Computed values

Formula & Symmetry & Theory & Magnetization M [Bohr magnetons per atom] & observed \\
\hline
BaFeB & P4/nmm & r²SCAN+rVV10 & 0.00 & - \\
barium yttrium manganese oxide (BaYMn$_{2}$O$_{5}$) & P4/nmm & r²SCAN+U & 0.00 & saturation moment per atom 0.1056 μB (powder, magnetization) \\
monoclinic Ba$_{2}$CoSi$_{2}$O$_{7}$ & - & r²SCAN+U & 0.00 & - \\
Sr2CoO4 & I4/mmm & r2SCAN & 0.29 & - \\
Ba3FeO5 & Pnma & r2SCAN & 0.00 & - \\
Co2B & I4/mcm & r2SCAN & 0.89 & net moment 0.54 μB/atom (at a low temperature, by magnetometry, on a single crystal) \\
Bi3RuO7 & C2221 & r2SCAN & 0.00 & - \\
α-Fe2O3 & R-3c & r²SCAN+U & 0.00 & saturation moment per atom 0.002 μB (α (hematite), in a saturating field, along perpendicular to [111], weak ferromagnetic moment of canted antiferromagnet) \\
Fe2B2O5 & P-1 & r²SCAN+U & 0.00 & - \\
nickel aluminum oxide (Ni$_{2}$AlO$_{4}$) & Fd$\bar{3}$m & r²SCAN+U & 0.43 & - \\
IrF4 & P21/c & r²SCAN+rVV10 & 0.00 & - \\
barium palladium oxide (Ba$_{3}$Pd$_{20}$O$_{40}$) & Cm & r2SCAN & 0.10 & - \\